Calculated properties

| crystal | symmetry | case | method | remark | result | observed |
|---|---|---|---|---|---|---|
| Mg14SiBi | Amm2 | - | SevenNet-l3i5 (machine-learned potential) | - | volume per atom 22.9 Å^3/atom | - |
| CuCoAl2 | I4/mmm | - | PET-OMat-S (machine-learned potential) | - | incompressibility 144 GPa | - |
| Pb2TiHfO6 | P4/mmm | - | GGA-PBE | - | conduction-band effective mass 0.28 m_e | - |
| cesium copper tribromide | C2221 | biaxial ε_∥ = -1%, (010) plane | r²SCAN | - | E_strained − E_unstrained 0.662 meV atom⁻¹; direction-averaged in-plane stress σ_ip (positive for tension) -0.291 GPa | - |
| InGaNAs | Pm | - | GGA-PBE | - | volume per atom 19.6 Å^3/atom | - |
| GaBNAs | Pmn21 | - | PET-MAD-S 1.6 (machine-learned potential) | - | ΔE_f -0.31 eV/atom | - |
| Cu9InSnSb | P4mm | on the lattice of Ag9InSnSb | PBE+D3(BJ) | - | density of states N(E) averaged over approximately E_F ± 0.4 eV 0.327 states/eV per atom | - |
| SrPbHf2O6 | Fm-3m | - | GGA-PBEsol | - | ν_VRH 0.268; longitudinal wave velocity of the polycrystalline aggregate 5.861 km/s; speed of sound (shear waves, polycrystal) 3.299 km/s; θ_D^el 455.5 K | - |
| lithium sulphide | Pn-3m | - | PET-OMAD-S (machine-learned potential) | - | ΔE_f -0.99 eV/atom | Li2S (Fm-3m): formation enthalpy -441.4 kJ/mol (298.15 K) |
| PtPdIr2Si4 | Pm | - | MACE-MPA-0 (machine-learned potential) | - | volume per atom 14.8 Å^3/atom | - |
| Th2In | I4/mcm | - | SevenNet-l3i5 (machine-learned potential) | - | volume per atom 30.8 Å^3/atom | - |
| kappa-Fe3AlC | Pm-3m | +1.5% uniaxial strain along [001] | LDA (VWN) | - | theoretical bandgap energy 0.00 eV | - |
| Cr2HfTiN4 | P2/m | - | GGA-PBE | - | volume per atom 9.7 Å^3/atom | - |
| cubic caesium germanium bromide | Pm-3m | - | TASK | - | directional harmonic mean hole mass ⟨1/m_h*⟩⁻¹ 0.082 m_e | - |
| CoAlNi | P3m1 | - | LDA | - | density of states N(E) averaged over approximately E_F ± 0.2 eV 1.153 states/eV per atom; average v_F 2.094 10⁵ m/s; spin polarization P close to the Fermi level -27.37 %; max. atomic spin moment m_s 0.792 μ_B | - |
| B2 CaTl | - | - | PBE+D3(BJ) | - | density of states N(E) averaged over approximately E_F ± 0.2 eV 0.483 states/eV per atom; average v_F 9.309 10⁵ m/s | - |
| Al3NAs2 | P3m1 | - | r²SCAN | - | volume per atom 18.3 Å^3/atom | - |
| BiPTe2 | P3m1 | - | PBE+D3(BJ) | - | volume per atom 27.9 Å^3/atom | - |
| TiTa3Nb2C3 | Cm | - | SCAN | doubtful: it includes the strain energy of another functional's geometry | ΔE_f -0.62 eV/atom | - |
| AgGaHf2O6 | P4/mmm | - | GGA-PBE | - | density of states N(E) averaged over approximately E_F ± 0.2 eV 0.451 states/eV per atom | - |
| La2Pd2GaAs | Imm2 | - | SevenNet-0 (machine-learned potential) | without LO-TO splitting | highest Γ-point phonon frequency 192 cm-1 | - |
| cubic cesium trichlorostannate | - | - | LDA | - | volume per atom 31.8 Å^3/atom | volume 33.35 Å³/atom (diffraction) |
| W2MoO9 | Cmmm | - | PET-OMAD-S (machine-learned potential) | without LO-TO splitting | highest Γ-point phonon frequency 946 cm-1 | - |
| Al3PAs2 | Imm2 | - | HSE06+D4 | - | theoretical bandgap energy 2.13 eV | - |